Simulation summary

LDA run on hexagonal La2Cu2PbSn (P-6m2) finished: ΔH_f = -0.5 eV atom⁻¹
r2SCAN run on trigonal ScLaAl2O6 (P-3m1) finished: volume per atom = 12 Å³ per atom
HSE06 run on monoclinic Zn2HfZrN4 (P2/m) finished: theoretical energy gap = 2.4 eV
r2SCAN run on rhombohedral La2PdCuO6 (R-3), under biaxial strain of +1% in the (0001) plane finished: strain component in the direction normal to (0001) = -1.003 %
r2SCAN run on rhombohedral GaB4AsSb4 (R3m) finished: theoretical smallest direct gap = 1.344 eV
TM run on orthorhombic RuPd3Ir2Si3 (Ima2) (remark: doubtful: it includes the strain energy of another functional's geometry) finished: ΔE vs. Amm2 order = 1.695 meV per atom
PBEsol run on rhombohedral Sr2PtAg (R3m) finished: mean density of states in a window of roughly ±0.2 eV centred on E_F = 0.624 states/eV per atom
PBEsol run on Ba2Zn2Sn (C2/c) finished: volume per atom = 29 Å³ per atom
SevenNet-l3i5 (machine-learned potential) run on MnSi (Pm-3m) finished: v_L (polycrystal) = 6.335 km s⁻¹, v_t (polycrystal) = 3.204 km s⁻¹, Debye characteristic temperature from elastic data = 478.1 K; vs observed: MnSi (B20, P213): Debye temperature 660 K (from elastic constants)
LDA run on triclinic C6H10INO2 (P-1) (remark: doubtful) finished: direction-averaged hole mass m_h (harmonic mean) = 3.184 m0
LDA run on monoclinic IrNiAg3Pt2 (Cm) finished: magnetic moment per atom = 0.1 Bohr magnetons per atom
LDA run on rhombohedral BaPdLiGa (R3m) (remark: doubtful: it includes the strain energy of another functional's geometry) finished: ΔH_f = -0.5 eV atom⁻¹
PBEsol run on tetragonal HfTaV2Ge2 (P4mm) finished: single-crystal elastic constant C33 = 358.2 GPa, single-crystal elastic constant C44 = 80.94 GPa, Hill-averaged Poisson ratio = 0.347
PBEsol run on cubic PbCuTiH6 (F-43m) finished: mean density of states in a window of roughly ±0.2 eV centred on E_F = 0.427 states/eV per atom, DOS spin polarization near E_F = 63.94 %, largest local spin magnetic moment μ_spin = 0.381 μB
AFQMC run on Li2SiSO6 (R3) finished: cohesive energy = 4.750 eV atom⁻¹
PBEsol run on tetragonal Au2CuIn (I-4m2) finished: mean density of states in a window of roughly ±0.2 eV centred on E_F = 0.295 states/eV per atom, mean carrier speed at the Fermi energy = 10.45 10⁵ m/s, ΔE (vs. Pmmn phase) = 7.08 meV per atom
HSE06 run on orthorhombic UWB4 (Cmmm), under biaxial strain of +2% in the (001) plane (remark: doubtful) finished: volume per atom = 11 Å³ per atom
PBEsol run on tetragonal Ti8GaN4 (I4/m) finished: ΔH_f = -1.4 eV atom⁻¹
PBEsol run on foordite SnNb2O6 finished: ΔH_f = -2.5 eV atom⁻¹
rVV10 run on monoclinic C10H6Tl2F4N4 (C2/m) finished: ΔH_f = -0.1 eV atom⁻¹
PET-OMat-S (machine-learned potential) run on orthorhombic B4N3P (Amm2) finished: bulk modulus B = 264 GPa
EAM (force field) run on tetragonal WAu4 (I4/m), uniaxial [100] strain of +1% finished: volume per atom = 17 Å³ per atom
HSE06 run on chalcopyrite CuAlSe2 (I-42d), +3% biaxial strain in the (100) plane finished: theoretical smallest direct gap = 2.186 eV, direction-averaged hole mass m_h (harmonic mean) = 0.446 m0, strain-induced change in total energy = 9.559 meV per atom, average in-plane stress (tensile positive) = 2.354 GPa; vs observed: unstrained CuAlSe2 (I-42d): band gap 2.6 eV
HSE06 run on delafossite CuScO2 (R-3m) finished: theoretical energy gap = 3.6 eV; vs observed: optical gap 3.88 eV (3-layer polytype, powder, UV-vis absorption spectra)